formula, symmetry, case, theory, remark, result, lab value
Hf4GaC2Se, "P-6m2, hexagonal", -, PBEsol+SOC, -, calculated electronic band gap 0.00 eV, -
GdB6, "Pm-3m, cubic", -, r²SCAN, -, N(E) within ~0.2 eV of EF 0.157 states/eV per atom; spin polarization ratio near the Fermi energy -30.92 %; maximum local spin moment 6.685 Bohr magnetons, "ordered moment = 6.9 μB (for Gd, by neutron diffraction)"
CsRb2MgBr5, "Immm, orthorhombic", -, mBEEF, doubtful, hole effective mass (harmonic mean over directions) 2.687 m_e, -
AuAg3, "I4/mmm, tetragonal", -, BEEF-vdW, -, volume 18.6 Å³/atom, -
InAl6Sb3As4, "C2/m, monoclinic", -, PBEsol, -, lowest zone-center optical phonon frequency (negative if imaginary) 44.00 1/cm, -
Ca3BN3, "P4/mmm, tetragonal", -, PBEsol, -, lowest zone-center optical phonon frequency (negative if imaginary) 106.5 1/cm, -
Ca2GeO4, Fddd, -, r²SCAN, -, hole effective mass (harmonic mean over directions) 1.617 m_e, -
ScZr2Al, "I-4m2, tetragonal", -, optPBE-vdW, -, volume 21.2 Å³/atom, -
ScGaAlN3, Imm2, -1% biaxial strain in the (001) plane, r²SCAN, -, energy relative to the unstrained structure 3.519 meV atom⁻¹; mean in-plane stress (negative in compression) -5.594 GPa, -
MgPd2Sb, "Fm-3m, cubic", -, MS2, -, ΔHf -0.64 eV atom⁻¹, -
EuMoCoP2, "I-4m2, tetragonal", on the lattice of EuFeCoP2, PBEsol+SOC, -, calculated electronic band gap 0.00 eV, -
Rb4ZnSb2, "R-3m, rhombohedral", -, PET-OMAD-S (machine-learned potential), without LO-TO splitting, highest phonon wavenumber at q = 0 (without LO–TO splitting) 279 1/cm, -
SrAg2PbS4, "I-42m, tetragonal", -, PBEsol, -, lowest zone-center optical phonon frequency (negative if imaginary) 53.11 1/cm, -
CaCdO2, "R-3m, rhombohedral", -, PBEsol, without LO-TO splitting, highest phonon wavenumber at q = 0 (without LO–TO splitting) 454 1/cm, -
Pd3Sn, "Pmmn, orthorhombic", -, r2SCAN-L, -, ΔHf -0.45 eV atom⁻¹, -
Zn2SbBr, "I-42d, tetragonal", -, r2SCAN+rVV10, doubtful, hole effective mass (harmonic mean over directions) 0.705 m_e, -